crystal; space group; theory; remark; computed VBM–CBM gap [eV]; lab value
Hf2CO; R-3m; DFT-r2SCAN; -; 0.00; -
Al1 Cu2 Ga1 Te4; I-4; HSEsol; -; 1.61; Al1 Cu2 Ga1 Te4 (alloy, I-42d): band gap 1.45 eV (nanostructure)
rubidium tetrafluoroaluminate (RbAlF₄); P-62m; DD-RSH-CAM with spin-orbit coupling; -; 14.20; -
In3 S6 Sc1; R3; DD-r²SCANH with spin-orbit coupling; -; 2.67; -
lanthanum tantalum oxynitride (LaTaON₂); Fmmm; r²SCANh; -; 1.63; LaTaON2 (perovskite): optical gap 2.0 eV (powder, from absorption onset wavelength, diffuse reflectance)
K3AsSe4; Pnma; DFT-HSE06; -; 2.31; -
In1 Te3 Y1; R3m; DFT-HSE06; -; 0.64; -
Ag1 Se1 Tl1; Pnma; DFT-HSE06; -; 1.07; -
aluminate sodalite Ca₄Al₆O₁₂Te; -; DD-r²SCANH with spin-orbit coupling; -; 5.47; -
post-perovskite CaPtO₃; -; G0W0 with spin-orbit coupling; -; 3.08; -
As1 Cd1 Sb1; R3m; r²SCAN+rVV10; -; 0.00; -
Ge1 In2 Te4; I-4; HSE06 with spin-orbit coupling; -; 0.99; -
manganese tetraboride (MnB₄); Pnnm; DFT-r2SCAN; -; 0.00; -
TiO(SO4); C2/c; DFT-HSE06; -; 4.33; -
Mg1 Pd6 Tl1; Fm-3m; DFT-r2SCAN; -; 0.00; -
Pd2AgBi; Fm-3m; DFT-r2SCAN; -; 0.00; -
Ag2ZnSnS4; I-42m; TASK; -; 1.31; -
Ag1 O8 V3; P2₁/m; DD-RSH-CAM with spin-orbit coupling; -; 3.09; -
O4 Zn2 Zr1; C2/m; DFT-r2SCAN; -; 3.45; -
Cd3 Se1 Te2; Imm2; DFT-HSE06; -; 1.41; -
Ag2 Si1 Te4 Zn1; I-4; DD-RSH-CAM with spin-orbit coupling; -; 1.55; -
monoclinic copper germanium sulfide; Cc; DD-r²SCANH with spin-orbit coupling; -; 1.11; band gap 1.65 eV (powder, 295 K, quantum-efficiency edge)
N1 Si1 Ti3; Cmcm; DFT-r2SCAN; -; 0.00; -
ErHSe; P-6m2; DFT-HSE06; 4f levels left out; 2.23; -